Simulation summary

formula, symmetry, case, functional, volume [Å³/atom], observed
CdZnS2, P-4m2, at 0.5 GPa, PET-MAD-S 1.6+D3(BJ) (machine-learned potential), 21.8, -
cubic K4IBr3, No. 221, -, GGA-PBEsol, 37.5, -
Sr2PI, R-3m, -, PET-OMat-S+D3(BJ) (machine-learned potential), 33.5, -
tetragonal YGaN2, No. 115, -, PET-OMat-S+D3(BJ) (machine-learned potential), 14.6, -
rhombohedral TiMoC, No. 160, -, r²SCAN, 12.7, -
cubic RuWMo2, No. 225, -, PET-OMAD-S (machine-learned potential), 15.0, -
zinc-blende GaAs, No. 216, -, LDA, 22.2, volume = 22.59 Å³/atom (diffraction)
cubic Na2O, No. 225, at 10 GPa, PBE+D3(BJ), 12.0, Na2O (Fm-3m) at ambient pressure: volume = 14.25 Å³/atom (diffraction)
hexagonal MoSb, No. 187, -, WC, 19.4, -
rutile IrO2, -, (001) in-plane biaxial strain of +1.2%, BLYP, 11.6, unstrained IrO2 (P42/mnm): volume = 10.68 Å³/atom (diffraction)
rock-salt CsCl, -, -, r²SCAN, 42.7, volume = 43.24 Å³/atom (diffraction)
4H-Ag, -, at 5 GPa, SCC-DFTB (tight binding), 18.4, Ag (P63/mmc) at ambient pressure: volume = 18.04 Å³/atom (diffraction)
α-NaCoO2, -, at 5 GPa, PET-OMAD-S (machine-learned potential), 9.0, -
bcc W, -, -, GGA-PBE, 16.1, volume = 15.85 Å³/atom (diffraction)
β-LiAl, Fd-3m, +3% uniaxial strain along [111], PBE+D4, 15.9, -
tetragonal TiTaW2, No. 123, -, LAK, 17.1, -
B32 LiZn, -, -, LDA, 13.2, volume = 15.14 Å³/atom (diffraction)
AlB2-type ScB2, No. 191, -, PET-MAD-S 1.6 (machine-learned potential), 10.0, volume = 10.08 Å³/atom (diffraction)
hexagonal YSi2, No. 191, -, GGA-PBEsol, 18.6, volume = 17.53 Å³/atom (diffraction)
theta-TaN, P-6m2, -, GGA-PBE, 10.9, volume = 10.78 Å³/atom (diffraction)
rhombohedral RuNi, No. 166, -, PET-OMAD-S (machine-learned potential), 12.0, -
rock-salt KBr, -, -, PET-OMAD-S (machine-learned potential), 35.1, volume = 35.69 Å³/atom (diffraction)
Cu2O, Pn-3m, at 16 GPa, r²SCAN, 11.6, Cu2O (Pn-3m) at ambient pressure: volume = 12.97 Å³/atom (diffraction)
antifluorite Li2S, Fm-3m, at 6 GPa, PET-OMAD-S (machine-learned potential), 13.4, Li2S (Fm-3m) at ambient pressure: volume = 15.62 Å³/atom (diffraction)
rock-salt NaCl, No. 225, -, PBE+D3(BJ), 21.9, volume = 22.19 Å³/atom (diffraction)
cubic Zn3CdTe4, No. 215, -, GGA-PBEsol, 29.5, -
cubic Sc3AlN, No. 221, -, LDA, 16.2, -
tetragonal ScGaAl2N4, No. 99, under uniaxial strain of -1% in the [001] direction, GGA-PBEsol, 9.4, -
cubic RuSe2, No. 205, -, SCAN, 17.6, volume = 17.42 Å³/atom (diffraction)
hcp Re, P63/mmc, at 5 GPa, GGA-PBEsol, 14.4, Re (P63/mmc) at ambient pressure: volume = 14.71 Å³/atom (diffraction)
cubic PtMg, No. 198, -, LDA, 15.4, -
cubic perovskite KTaO3, -, (001) in-plane biaxial strain of +1%, GGA-PBE, 13.0, "unstrained KTaO3 (Pm-3m): volume = 12.69 Å³/atom (298 K, diffraction)"